Within r2SCAN+rVV10, beta-stannous fluoride is found to have a highest vibration at Γ, without the longitudinal shift of 450 cm⁻¹, a strongest Raman line between 120 and 400 cm⁻¹ of 363 cm⁻¹, a scattering efficiency of the strongest Raman line between 120 and 400 cm⁻¹ of 108.4 10⁻⁹ per cm and steradian, a scattering efficiency of all the Raman lines between 120 and 400 cm⁻¹, longitudinal ones aside of 161.6 10⁻⁹ per cm and steradian and a share of the strongest Raman line between 120 and 400 cm⁻¹ in the spectrum's area of 26 %.

Within DFT-r2SCAN, Cs2Mg(CO3)2 (R-3m) is found to have a highest vibration at Γ, without the longitudinal shift of 1417 cm⁻¹, a strongest Raman line between 120 and 400 cm⁻¹ of 139 cm⁻¹, a scattering efficiency of the strongest Raman line between 120 and 400 cm⁻¹ of 93.1 10⁻⁹ per cm and steradian, a scattering efficiency of all the Raman lines between 120 and 400 cm⁻¹, longitudinal ones aside of 99.0 10⁻⁹ per cm and steradian and a share of the strongest Raman line between 120 and 400 cm⁻¹ in the spectrum's area of 37 %.

strontium pyroniobate (Sr2Nb2O7) (Cmc2_1) was studied in DFT-r2SCAN, where its highest vibration at Γ, without the longitudinal shift equals 859 cm⁻¹, its strongest Raman line between 120 and 400 cm⁻¹ equals 215 cm⁻¹, its scattering efficiency of the strongest Raman line between 120 and 400 cm⁻¹ equals 222.6 10⁻⁹ per cm and steradian, its scattering efficiency of all the Raman lines between 120 and 400 cm⁻¹, longitudinal ones aside equals 966.4 10⁻⁹ per cm and steradian and its share of the strongest Raman line between 120 and 400 cm⁻¹ in the spectrum's area equals 9 %. As measured, Sr2Nb2O7 (Cmc21) has a highest zone-centre phonon of 864.9 cm⁻¹ (300 K, Raman scattering).

perovskite CsCaH3 (Pm-3m) was studied in DFT-r2SCAN, where its highest vibration at Γ, without the longitudinal shift equals 1011 cm⁻¹, its lowest optical vibration equals 115 cm⁻¹ and its frequency of H in step with its own copies equals 708 cm⁻¹.

Within DFT-r2SCAN, Ti2B2N (R-3m) is found to have a highest vibration at Γ, without the longitudinal shift of 937 cm⁻¹, a lowest optical vibration of 246 cm⁻¹ and a root-mean-square frequency of the vibrations of 510 cm⁻¹.

ScAlBr6 (P312) was studied in r2SCAN+rVV10, where its highest vibration at Γ, without the longitudinal shift equals 333 cm⁻¹, its strongest Raman line between 120 and 400 cm⁻¹ equals 173 cm⁻¹, its scattering efficiency of the strongest Raman line between 120 and 400 cm⁻¹ equals 254.5 10⁻⁹ per cm and steradian, its scattering efficiency of all the Raman lines between 120 and 400 cm⁻¹, longitudinal ones aside equals 437.1 10⁻⁹ per cm and steradian and its share of the strongest Raman line between 120 and 400 cm⁻¹ in the spectrum's area equals 43 %.

alpha-cristobalite SiO2 (P41212) was studied in r2SCAN+rVV10, where its highest vibration at Γ, without the longitudinal shift equals 1181 cm⁻¹, its strongest Raman line between 120 and 400 cm⁻¹ equals 244 cm⁻¹, its scattering efficiency of the strongest Raman line between 120 and 400 cm⁻¹ equals 23.2 10⁻⁹ per cm and steradian, its scattering efficiency of all the Raman lines between 120 and 400 cm⁻¹, longitudinal ones aside equals 31.2 10⁻⁹ per cm and steradian and its share of the strongest Raman line between 120 and 400 cm⁻¹ in the spectrum's area equals 31 %. As measured, SiO2 (P41212) has a highest zone-centre phonon of 1196 cm⁻¹ (powder, infrared spectroscopy).

mercuric bromide (HgBr2) (P4_2/mnm) was studied in r2SCAN+rVV10, where its highest vibration at Γ, without the longitudinal shift equals 247 cm⁻¹, its frequency of the strongest Raman line equals 183 cm⁻¹, its scattering efficiency of the strongest Raman line above 50 cm⁻¹ equals 4541.2 10⁻⁹ per cm and steradian, its scattering efficiency of all the Raman lines above 50 cm⁻¹, longitudinal ones aside equals 7513.2 10⁻⁹ per cm and steradian and its share of the strongest Raman line in the area of all above 50 cm⁻¹, longitudinal ones aside equals 60 %.

Within r2SCAN+rVV10, niobium dioxyfluoride (NbO2F) (Cc) is found to have a highest vibration at Γ, without the longitudinal shift of 986 cm⁻¹, a strongest Raman line between 120 and 400 cm⁻¹ of 122 cm⁻¹, a scattering efficiency of the strongest Raman line between 120 and 400 cm⁻¹ of 906.6 10⁻⁹ per cm and steradian, a scattering efficiency of all the Raman lines between 120 and 400 cm⁻¹, longitudinal ones aside of 3532.6 10⁻⁹ per cm and steradian and a share of the strongest Raman line between 120 and 400 cm⁻¹ in the spectrum's area of 12 %.

ZnNbVO6 (Cm) was studied in DFT-r2SCAN, where its highest vibration at Γ, without the longitudinal shift equals 939 cm⁻¹.

Within DFT-r2SCAN, ScCuSi (I4/mmm) is found to have a highest vibration at Γ, without the longitudinal shift of 349 cm⁻¹, a lowest optical vibration of 152 cm⁻¹ and a root-mean-square frequency of the vibrations of 231 cm⁻¹.

SrCd3Ga2 (P6/mmm) was studied in DFT-r2SCAN, where its highest vibration at Γ, without the longitudinal shift equals 181 cm⁻¹, its lowest optical vibration equals 40 cm⁻¹ and its frequency of Sr in step with its own copies equals 87 cm⁻¹.

potassium trichlorostannate (KSnCl3) (P2_1/m) was studied in r2SCAN+rVV10, where its highest vibration at Γ, without the longitudinal shift equals 295 cm⁻¹, its strongest Raman line between 120 and 400 cm⁻¹ equals 183 cm⁻¹, its scattering efficiency of the strongest Raman line between 120 and 400 cm⁻¹ equals 1963.3 10⁻⁹ per cm and steradian, its scattering efficiency of all the Raman lines between 120 and 400 cm⁻¹, longitudinal ones aside equals 2390.8 10⁻⁹ per cm and steradian and its share of the strongest Raman line between 120 and 400 cm⁻¹ in the spectrum's area equals 68 %.

Within DFT-r2SCAN, SnS8F2 (P1) is found to have a highest vibration at Γ, without the longitudinal shift of 530 cm⁻¹, a scattering efficiency of the strongest Raman line between 120 and 400 cm⁻¹ of 723.4 10⁻⁹ per cm and steradian, a scattering efficiency of all the Raman lines between 120 and 400 cm⁻¹, longitudinal ones aside of 3059.7 10⁻⁹ per cm and steradian and a share of the strongest Raman line between 120 and 400 cm⁻¹ in the spectrum's area of 10 %.

CsRb(N3)2 (P4/nbm) was studied in DFT-r2SCAN, where its highest vibration at Γ, without the longitudinal shift equals 2103 cm⁻¹, its scattering efficiency of the strongest Raman line between 120 and 400 cm⁻¹ equals 516.5 10⁻⁹ per cm and steradian, its scattering efficiency of all the Raman lines between 120 and 400 cm⁻¹, longitudinal ones aside equals 1026.3 10⁻⁹ per cm and steradian and its share of the strongest Raman line between 120 and 400 cm⁻¹ in the spectrum's area equals 42 %.

Within DFT-r2SCAN, alpha-strontium cyanamide is found to have a highest vibration at Γ, without the longitudinal shift of 2058 cm⁻¹, a strongest infrared line between 1800 and 2500 cm⁻¹ of 2055 cm⁻¹, a share of the strongest infrared line between 1800 and 2500 cm⁻¹ in the strength of all of 59 %, a strength of the strongest infrared line between 1800 and 2500 cm⁻¹ of 2085 km/mol per formula unit and a strength per volume of all the infrared lines between 1800 and 2500 cm⁻¹ of 41.10 km/mol per Å³.

Within DFT-r2SCAN, CaGa2P2 (P63/mmc) is found to have a highest vibration at Γ, without the longitudinal shift of 333 cm⁻¹, a frequency of the strongest infrared line of 302 cm⁻¹, a share of the strongest infrared line in the strength of all of 62 %, a strength of the strongest infrared line of 1646 km/mol per formula unit and a strength per volume of all the infrared lines of 25.18 km/mol per Å³.

Within DFT-r2SCAN, Li6PbSi (P4/mmm) is found to have a highest vibration at Γ, without the longitudinal shift of 415 cm⁻¹, a lowest optical vibration of 99 cm⁻¹ and a root-mean-square frequency of the vibrations of 279 cm⁻¹.

L12 ScIn3 was studied in r2SCAN+rVV10, where its highest vibration at Γ, without the longitudinal shift equals 198 cm⁻¹, its lowest optical vibration equals 92 cm⁻¹ and its frequency of Sc in step with its own copies equals 175 cm⁻¹.

Within r2SCAN+rVV10, RbTaCl6 (F-43m) is found to have a highest vibration at Γ, without the longitudinal shift of 382 cm⁻¹, a scattering efficiency of the strongest Raman line between 120 and 400 cm⁻¹ of 385.1 10⁻⁹ per cm and steradian, a scattering efficiency of all the Raman lines between 120 and 400 cm⁻¹, longitudinal ones aside of 747.8 10⁻⁹ per cm and steradian and a share of the strongest Raman line between 120 and 400 cm⁻¹ in the spectrum's area of 51 %.

Within DFT-r2SCAN, NiSi4 (R-3m) is found to have a highest vibration at Γ, without the longitudinal shift of 512 cm⁻¹, a lowest optical vibration of 56 cm⁻¹ and a root-mean-square frequency of the vibrations of 321 cm⁻¹.

Within DFT-r2SCAN, BaHfV2O8 (C2/m) is found to have a highest vibration at Γ, without the longitudinal shift of 970 cm⁻¹, a strongest Raman line between 700 and 1400 cm⁻¹ of 939 cm⁻¹, a scattering efficiency of the strongest Raman line between 700 and 1400 cm⁻¹ of 238.8 10⁻⁹ per cm and steradian, a scattering efficiency of all the Raman lines between 700 and 1400 cm⁻¹, longitudinal ones aside of 409.0 10⁻⁹ per cm and steradian and a share of the strongest Raman line between 700 and 1400 cm⁻¹ in the spectrum's area of 27 %.

Within r2SCAN+rVV10, aluminum bromide (AlBr3) (P2_1/c) is found to have a highest vibration at Γ, without the longitudinal shift of 490 cm⁻¹, a strongest Raman line between 120 and 400 cm⁻¹ of 208 cm⁻¹, a scattering efficiency of the strongest Raman line between 120 and 400 cm⁻¹ of 218.7 10⁻⁹ per cm and steradian, a scattering efficiency of all the Raman lines between 120 and 400 cm⁻¹, longitudinal ones aside of 279.8 10⁻⁹ per cm and steradian and a share of the strongest Raman line between 120 and 400 cm⁻¹ in the spectrum's area of 39 %.

LiMgCuSi2 (I-4m2) was studied in DFT-r2SCAN, where its highest vibration at Γ, without the longitudinal shift equals 474 cm⁻¹, its lowest optical vibration equals 125 cm⁻¹ and its root-mean-square frequency of the vibrations equals 278 cm⁻¹.

Within DFT-r2SCAN, KGaF3 (P-31m) is found to have a highest vibration at Γ, without the longitudinal shift of 602 cm⁻¹, a strongest Raman line between 120 and 400 cm⁻¹ of 296 cm⁻¹, a scattering efficiency of the strongest Raman line between 120 and 400 cm⁻¹ of 26.1 10⁻⁹ per cm and steradian, a scattering efficiency of all the Raman lines between 120 and 400 cm⁻¹, longitudinal ones aside of 70.1 10⁻⁹ per cm and steradian and a share of the strongest Raman line between 120 and 400 cm⁻¹ in the spectrum's area of 26 %.

strontium metaniobate (SrNb2O6) (C2/m) was studied in DFT-r2SCAN, where its highest vibration at Γ, without the longitudinal shift equals 858 cm⁻¹, its strongest Raman line between 120 and 400 cm⁻¹ equals 134 cm⁻¹, its scattering efficiency of the strongest Raman line between 120 and 400 cm⁻¹ equals 227.0 10⁻⁹ per cm and steradian, its scattering efficiency of all the Raman lines between 120 and 400 cm⁻¹, longitudinal ones aside equals 696.6 10⁻⁹ per cm and steradian and its share of the strongest Raman line between 120 and 400 cm⁻¹ in the spectrum's area equals 15 %.

Within r2SCAN+rVV10, KAu4In4 (P4_2/nmc) is found to have a highest vibration at Γ, without the longitudinal shift of 179 cm⁻¹ and a lowest optical vibration of -10 cm⁻¹.

Within r2SCAN+rVV10, molybdomenite (lead selenite) is found to have a highest vibration at Γ, without the longitudinal shift of 793 cm⁻¹, a strongest Raman line between 700 and 1400 cm⁻¹ of 793 cm⁻¹, a scattering efficiency of the strongest Raman line between 700 and 1400 cm⁻¹ of 503.7 10⁻⁹ per cm and steradian, a scattering efficiency of all the Raman lines between 700 and 1400 cm⁻¹, longitudinal ones aside of 586.8 10⁻⁹ per cm and steradian and a share of the strongest Raman line between 700 and 1400 cm⁻¹ in the spectrum's area of 35 %.

Ba4SnS4F4 (I-42m) was studied in DFT-r2SCAN, where its highest vibration at Γ, without the longitudinal shift equals 359 cm⁻¹, its strongest Raman line between 120 and 400 cm⁻¹ equals 338 cm⁻¹, its scattering efficiency of the strongest Raman line between 120 and 400 cm⁻¹ equals 307.4 10⁻⁹ per cm and steradian, its scattering efficiency of all the Raman lines between 120 and 400 cm⁻¹, longitudinal ones aside equals 788.2 10⁻⁹ per cm and steradian and its share of the strongest Raman line between 120 and 400 cm⁻¹ in the spectrum's area equals 36 %.

epsilon-HfH2 (I4/mmm) was studied in DFT-r2SCAN, where its highest vibration at Γ, without the longitudinal shift equals 1414 cm⁻¹, its lowest optical vibration equals 1023 cm⁻¹ and its frequency of H in step with its own copies equals 1192 cm⁻¹.

Within r2SCAN+rVV10, NaPd3Te2 (P6/mmm) is found to have a highest vibration at Γ, without the longitudinal shift of 168 cm⁻¹ and a lowest optical vibration of -35 cm⁻¹.

ordered Na0.5Li0.5SrH3 (Fm-3m) was studied in r2SCAN+rVV10, where its highest vibration at Γ, without the longitudinal shift equals 1338 cm⁻¹.